Computed values

Calculations on cubic perovskite PbTiO3 (P = 12 GPa) with PW91 yield a V/N of 11.8 Å³/atom. Experiment gives PbTiO3 (P4mm) at ambient pressure a volume of 12.68 Å³/atom (298 K, diffraction).
With r2SCANh, we obtain for TaVO5 [P2_1/m, monoclinic] a calculated energy gap of 2.66 eV.
With PET-MAD-S 1.6 (machine-learned potential), we obtain for NbMo3C2N2 [P3m1, trigonal] ((0001) plane strained biaxially by +2.4%) a V/N of 10.8 Å³/atom.
Calculations on NiAs2O6 [P-31m, trigonal] ((0001) plane strained biaxially by +1%) with DFT-PBE yield a V/N of 10.3 Å³/atom.
With PET-OMat-S (machine-learned potential), we obtain for CoNi2Cu [P-6m2, hexagonal] (remark: without LO-TO splitting) a maximum zone-center phonon frequency (no LO-TO splitting) of 290 cm^-1.
Calculations on Bi2RuFeO6 [R3] with MACE-MPA-0 (machine-learned potential) yield a c44 of 45.48 GPa.
Calculations on cubic BaTiO3 with r2SCAN0 yield a calculated energy gap of 4.14 eV. Experiment gives it a band gap of 3.41 eV (thermal gap from high-temperature equilibrium conductivity (above 600 C), conductivity minimum vs PO2).
With DFT-PBEsol, we obtain for MnPtGa [P6_3/mmc, hexagonal] (+1% [1-100] uniaxial strain) a density of states within about 0.2 eV of the Fermi energy of 0.573 states/eV per atom, a degree of spin polarisation around E_F of -30.07 %, a highest spin moment of any atom of 3.269 μ_B, a strain energy per atom of 0.617 meV per atom and an axial stress under uniaxial loading (tensile positive) of 1.459 GPa.
With PET-OMAD-S (machine-learned potential), we obtain for Pb3Si5 [Amm2, orthorhombic] a V/N of 26.5 Å³/atom.
With optB86b-vdW, we obtain for Se [Pbam, orthorhombic] a density of states within about 0.2 eV of the Fermi energy of 0.494 states/eV per atom, a Fermi velocity averaged over the Fermi surface of 9.661 10⁵ m/s and a ΔE (vs. P3221 phase) of 100.7 meV per atom.
Calculations on La3Tl [Pm-3m, cubic] ((001) plane strained biaxially by +1.5%) with r2SCAN+D3(BJ) yield a V/N of 32.1 Å³/atom. Measurements on unstrained La3Tl (Pm-3m) find a volume of 33.75 Å³/atom (diffraction).
With SevenNet-0 (machine-learned potential), we obtain for Zr2VRu3Si3 [Amm2, orthorhombic] (+4.5% [001] uniaxial strain) a V/N of 15.4 Å³/atom.
With DFT-PBEsol, we obtain for Ba2TiRuO6 [Fm-3m, cubic] a density of states within about 0.2 eV of the Fermi energy of 0.307 states/eV per atom, a degree of spin polarisation around E_F of -55.55 % and a highest spin moment of any atom of 1.219 μ_B.
Calculations on VNbSe4 [Cmmm, orthorhombic] ((001) plane strained biaxially by -2%) with DFT-PBE yield a density of states within about 0.2 eV of the Fermi energy of 0.733 states/eV per atom, a degree of spin polarisation around E_F of 20.24 % and a highest spin moment of any atom of 0.661 μ_B.
With DFT-PBEsol, we obtain for Fe2Ga [Cmmm, orthorhombic] a density of states within about 0.4 eV of the Fermi energy of 0.844 states/eV per atom and a highest spin moment of any atom of 1.963 μ_B.
With RPBE, we obtain for NiO [R-3m, rhombohedral] (+5.4% shear, axes [11-20] and [1-100]) a Γ-point frequency of the computational cell's topmost phonon branch of 429.0 cm^-1, a highest spin moment of any atom of 1.414 μ_B, a strain energy per atom of 6.289 meV per atom and a shear stress of 4.083 GPa. When unstrained NiO (rhombohedral, R-3m) is measured, the ordered moment is 2 μB (for Ni, neutron diffraction).
Calculations on LaGdO2Se [P3m1, trigonal] with MACE-MPA-0 (machine-learned potential) yield a ΔE_f of -3.20 eV atom⁻¹.
Calculations on 3R-WS2 [R3m] (-1.5% biaxial strain in the (0001) plane) with r2SCAN+D3(BJ) (remark: without LO-TO splitting) yield a maximum zone-center phonon frequency (no LO-TO splitting) of 447 cm^-1. In experiments on WS2 (P63/mmc), the highest zone-centre phonon is 438 cm⁻¹ (at 300 K, by infrared reflectance, on a pressed pellet).
Calculations on wolframite-type NiWO4 (-1.2% [001] uniaxial strain) with DFT-PBEsol yield a net magnetic moment μ of 0.33 μB/atom.
Calculations on wurtzite ZnSe with DFT-PBE (remark: without LO-TO splitting) yield a maximum zone-center phonon frequency (no LO-TO splitting) of 202 cm^-1. When ZnSe (zinc blende, F-43m) is measured, the highest zone-centre phonon is 205 cm⁻¹ (powder, 300 K, Raman scattering).
Calculations on ordered W0.5Mo0.5N [P-3m1, trigonal] (+3% uniaxial deformation along [0001], cell otherwise fixed) with DFT-PBE yield a density of states within about 0.2 eV of the Fermi energy of 0.492 states/eV per atom, a Fermi velocity averaged over the Fermi surface of 6.831 10⁵ m/s, a strain energy per atom of 20.71 meV per atom and an axial stress under uniaxial loading (tensile positive) of 21.79 GPa.
With DFT-r2SCAN, we obtain for zinc-blende SiGe [F-43m] a modulus of rigidity (Hill average) of 63.91 GPa, a Young's modulus (Voigt–Reuss–Hill average) of 153.1 GPa, a c11 of 148.9 GPa, a c12 of 52.01 GPa and a c44 of 76.94 GPa.
Calculations on Ni4In3Si3 [Pm] with DFT (LDA) yield a V/N of 14.5 Å³/atom.
With DFT-PBEsol, we obtain for HfTiZr2O8 [C222, orthorhombic] a ΔE_f of -3.38 eV atom⁻¹.